Simulation summary

Crystal & Symmetry & Case & Functional & Remark & Result & lab value \\
\hline
CsMgAgS2 & Cmme & - & TASK & - & calculated widest gap near the Fermi level 3.826 eV; calculated gap between filled and empty levels 3.826 eV & - \\
triclinic InAl$_{2}$B$_{2}$As$_{5}$ & P1 & neutral B-on-Al antisite defect (site 1 of 2), 30-atom cell & rMGGAC & - & calculated widest gap near the Fermi level 1.006 eV; calculated gap between filled and empty levels 1.006 eV & - \\
trigonal Sc$_{2}$CF$_{2}$ & P$\bar{3}$m1 & - & HISS & - & calculated widest gap near the Fermi level 2.264 eV; calculated gap between filled and empty levels 2.264 eV & - \\
cubic pyrochlore Ca$_{2}$Nb$_{2}$O$_{7}$ & - & Ru incorporated on the Ca sublattice, 1 in 8 & r2SCAN0 & - & calculated widest gap near the Fermi level 2.385 eV; calculated gap between filled and empty levels 2.385 eV; net spin moment of the cell 4 μB; largest spin moment on one atom 2.699 μB & undoped Ca2Nb2O7 (phase not stated): band gap 4.3 eV (powder) \\
reidite (ZrSiO$_{4}$) & I4$_{1}$/a & As incorporated on the Si sublattice, 1 in 4 & DD-r2SCANH & doubtful & calculated widest gap near the Fermi level 2.821 eV & undoped ZrSiO4 (amorphous): band gap 6.0 eV \\
Mg2Cd3Te5 & Cm & neutral Te vacancy (site 2 of 5), 30-atom cell & DFT-HSE06 & - & calculated widest gap near the Fermi level 2.226 eV; calculated gap between filled and empty levels 2.226 eV & Cd0.6Mg0.4Te (alloy, F-43m): band gap 2.35 eV (film, 5 K) \\
monoclinic In$_{5}$Al$_{2}$As$_{6}$Sb & Cm & neutral As-on-Al antisite defect (next to 4 As), 28-atom cell & DFT-HSE06 & - & calculated widest gap near the Fermi level 0.205 eV; calculated gap between filled and empty levels 0.205 eV & - \\
Cs2Ag2HfSe4 & C222 & - & DFT-PBEsol & - & calculated widest gap near the Fermi level 1.828 eV; calculated gap between filled and empty levels 1.828 eV & - \\
monoclinic SnSi$_{2}$Ge$_{3}$ & P2$_{1}$ & Nb incorporated on the Sn sublattice, 1 in 4 & DFT-HSE06 & - & calculated widest gap near the Fermi level 0.627 eV; calculated gap between filled and empty levels 0.627 eV; net spin moment of the cell 1 μB; largest spin moment on one atom 0.757 μB & - \\
InAsO4 & Cmcm & Pb substituting for In, 1 in 8 & DFT-HSE06 & - & calculated widest gap near the Fermi level 1.220 eV; calculated gap between filled and empty levels 0.753 eV; net spin moment of the cell 1 μB; largest spin moment on one atom 0.220 μB & - \\
rhombohedral CdZn$_{3}$S$_{2}$Se$_{2}$ & R3m & - & vdW-DF3-opt1 & - & calculated widest gap near the Fermi level 1.065 eV; calculated gap between filled and empty levels 1.065 eV & - \\
CsClF6 & R-3m & S substituting for Cl, 1 in 4 & DFT-HSE06 & - & calculated widest gap near the Fermi level 2.224 eV; calculated gap between filled and empty levels 0.034 eV; net spin moment of the cell 1 μB; largest spin moment on one atom 0.151 μB & - \\